DFT results

r²SCAN+rVV10 predicts that cubic caesium hexafluoroaluminate has a computed lowest direct bandgap of 7.472 eV.
HSEsol gives the (010) surface plane of ordered Hf0.5Ti0.5O2 [P2_1/m, no. 11] (7.7 Å thick film) a computed lowest direct bandgap of 5.458 eV.
PBE+D3(BJ) predicts that the (101) surface plane of Bi2O2Se (bismuth oxyselenide) [I4/mmm, no. 139] (3.7 Å thick film) has a computed lowest direct bandgap of 1.923 eV.
SCAN gives Fe2SbAsS2 [P-1] a computed lowest direct bandgap of 0.837 eV.
PBE0@PBE predicts that the (001) surface plane of rock-salt silver monochloride [Fm-3m, no. 225] (8.4 Å thick film) has a computed lowest direct bandgap of 4.844 eV. As measured, bulk AgCl (Fm-3m) has a smallest direct gap of 5.15 eV (single crystal, direct transition at zone centre).
optB88-vdW gives a sheet of SnO [Pmn21] (2 layers) a computed lowest direct bandgap of 2.394 eV. In the lab, bulk SnO (P4/nmm) shows a smallest direct gap of 2.27 eV.
DFT-HSE06 predicts that the (001) surface plane of alpha-cristobalite silicon(IV) oxide (7.1 Å thick film) has a computed lowest direct bandgap of 5.189 eV. Measurements on bulk SiO2 (P42/mnm) find an optical gap of 8.75 eV (single crystal, 290 K, optical absorption threshold).
HSE06+D4 predicts that the (11-20) surface plane of ordered Hg0.8Zn0.2S [R3m, no. 160] (6.2 Å thick film) has a computed lowest direct bandgap of 1.901 eV.
LAK predicts that rutile GeO2 [P42/mnm] has a computed lowest direct bandgap of 2.211 eV. In the lab, GeO2 (P42/mnm) shows a band gap of 4.68 eV (rutile).
r²SCAN0 predicts that the (100) surface of ZrTiO4 [Pmma] (5.8 Å film) has a computed lowest direct bandgap of 5.249 eV. As measured, bulk ZrTiO4 (alloy, Pbcn) has a band gap of 3.65 eV (diffuse reflectance at room temperature).
HSE06@PBE predicts that the (001) surface of rock-salt LiBr [Fm-3m] (8.1 Å film) has a computed lowest direct bandgap of 6.102 eV. In experiments on bulk LiBr (Fm-3m), the band gap is 7.6 eV.
HSE06@PBE predicts that the (001) surface of beta-SnF2 [P212121] (16.5 Å film) (remark: doubtful: the cells may differ in a second way, such as a distortion that only some of them made, so their differences needn't come from the stated change) has a computed lowest direct bandgap of 4.937 eV.
HSEsol gives the (0001) surface plane of β-trisilicon tetranitride (7.3 Å thick film) a computed lowest direct bandgap of 3.230 eV. Experimentally, bulk Si3N4 (Fd-3m) has a band gap of 4.85 eV (powder, soft X-ray emission and absorption).
PBE0@PBE predicts that ordered Ga0.5Al0.5BN2 [P3m1, no. 156] has a computed lowest direct bandgap of 5.945 eV.
HSE06@PBE predicts that the (100) surface plane of rutile tin(IV) oxide (7.2 Å thick film) has a computed lowest direct bandgap of 3.156 eV. Experiment gives bulk SnO2 (P42/mnm) a band gap of 3.6 eV (bulk).
r²SCAN+D4 predicts that a sheet of Cu2SO4 [Fddd] (3 layers) has a computed lowest direct bandgap of 1.902 eV.
DFT (LDA) gives the (110) surface of zinc-blende HgSe [F-43m] (17.4 Å film) (remark: doubtful: the gap is so narrow that the bands may be crossed or inverted) a computed lowest direct bandgap of 0.096 eV. Measurements on bulk HgSe (F-43m) find a band gap of 0.0 eV (zero-gap material).
HSE06@PBE predicts that SrCaSi [Pnma] has a computed lowest direct bandgap of 0.851 eV.
PW91 gives a (010) film of GaAl2As3 (about 12 Å thick ({110} on the underlying cubic axes), with Sb for the outermost As) a computed lowest direct bandgap of 0.926 eV.
HSE06+D3(BJ) gives the (11-20) surface plane of CdScInO4 [R3m, no. 160] (8.7 Å thick film) a computed lowest direct bandgap of 2.862 eV.
LDA+SOC gives a freestanding sheet of GeC (germanium carbide) [P6_3/mmc, no. 194] (number of layers: 5) a computed lowest direct bandgap of 0.572 eV.
DFT (LDA) gives a sheet of BiSb3SeTe5 [Cm] (3 layers) a computed lowest direct bandgap of 0.178 eV.
WC predicts that the (010) surface plane of ordered Hf0.5Zr0.5O2 [Cmmm, no. 65] (10.4 Å thick film) has a computed lowest direct bandgap of 2.915 eV.
HSEsol gives the (11-20) surface plane of MgZn2S3 [R3m, no. 160] (5.8 Å thick film) a computed lowest direct bandgap of 4.016 eV.